Calculated properties

formula  symmetry  case  theory  result  measured
rock-salt TiN  Fm-3m  -  r2SCAN  V/N 9.5 Å³ per atom  volume 9.51 Å³/atom (diffraction)
Na$_{2}$NiIrH$_{6}$  Fm-3m, No. 225  element: H  PET-OMat, harmonic, on a structure that the potential relaxed and DFT didn't  lowest Γ-point optical phonon frequency from a machine-learned potential (negative if imaginary) 200 cm⁻¹; highest Γ-point phonon frequency without LO-TO splitting (machine-learning potential) 1728 cm⁻¹; minimum phonon frequency over cell-doubling q-points with a machine-learned interatomic potential (negative values denote imaginary frequencies) 90 cm⁻¹; largest imaginary phonon frequency from a machine-learning potential (given as negative, 0 if none) 0 cm⁻¹; phonon ω$_{max}$ (MLIP) 1728 cm⁻¹; average phonon frequency from a machine-learning interatomic potential 642 cm⁻¹  -
RbSiF$_{5}$  R32, No. 155  -  r2SCAN  E$_{f}$ -3.37 eV/atom  -
IrAlSi  F-43m, No. 216  wavelength: 633, thickness: 10  PBEsol  color coordinate b* 0.00; chroma C* 21; solar-weighted absorptance of a planar surface 31 %; light transmittance τ$_{v}$ of a layer of thickness 10 nm under daylight illumination 51 %; hyperbolic window width ΔE 0.00 eV; ΔR between polarizations at 633 nm 0 points  -